{"formula": "trigonal NbLiO₃", "case": "-1.2% [0001] uniaxial strain", "xc": "optPBE-vdW", "atomic volume [A^3/atom]": 10.8, "lab value": "unstrained NbLiO3 (R3c): volume 10.62 Å³/atom (293 K, diffraction)"}
{"formula": "Pt2Si", "sg": "I4/mmm", "xc": "HISS", "atomic volume [A^3/atom]": 15.2, "lab value": "volume 15.49 Å³/atom (diffraction)"}
{"formula": "Ga₂Mo₃VC₂", "sg": "P3m1, #156", "xc": "DFT-r2SCAN", "atomic volume [A^3/atom]": 12.8}
{"formula": "CmPd2", "sg": "Fd-3m", "xc": "DFT-HSE06", "remark": "not the ground state", "atomic volume [A^3/atom]": 19.2}
{"formula": "ZnPdRhCd", "sg": "F-43m, #216", "xc": "optB88-vdW", "atomic volume [A^3/atom]": 15.6}
{"formula": "AuSr₂O₂I", "sg": "R-3m, #166", "xc": "vdW-DF2", "atomic volume [A^3/atom]": 26.7}
{"formula": "ZnMg₃O₄", "sg": "Imm2, #44", "xc": "rigid-ion Morse (force field)", "atomic volume [A^3/atom]": 11.2}
{"formula": "Al₂CuNiPt", "sg": "Cm, #8", "xc": "DFT-HSE06", "atomic volume [A^3/atom]": 14.5}
{"formula": "AlInSSe2", "sg": "Cc", "xc": "PET-OMAD-S (machine-learned potential)", "atomic volume [A^3/atom]": 25.9}
{"formula": "Mo₂Ti₃", "sg": "R-3m, #166", "xc": "DFT (LDA)", "atomic volume [A^3/atom]": 15.3}
{"formula": "Ti₂N", "sg": "R-3m, #166", "xc": "SOGGA", "atomic volume [A^3/atom]": 12.1, "lab value": "Ti2N (I41/amd): volume 12.58 Å³/atom (diffraction)"}
{"formula": "HfRuCoAl", "sg": "F-43m", "xc": "DFT-HSE06", "atomic volume [A^3/atom]": 14.2}
{"formula": "Li₃Fr₂I₂Br₃", "sg": "C2/m, #12", "xc": "SOGGA", "atomic volume [A^3/atom]": 33.3}
{"formula": "HfZrS3Te", "sg": "Cm", "case": "+0.75% biaxial strain in the (100) plane", "xc": "HSE06+D3(BJ)", "atomic volume [A^3/atom]": 23.8}
{"formula": "Zr₃TeSe₅", "sg": "P31m, #157", "xc": "HSE06+D3(BJ)", "atomic volume [A^3/atom]": 24.7}
{"formula": "Nb₂Zr₂CN", "sg": "P2/m, #10", "xc": "SG4", "atomic volume [A^3/atom]": 14.8}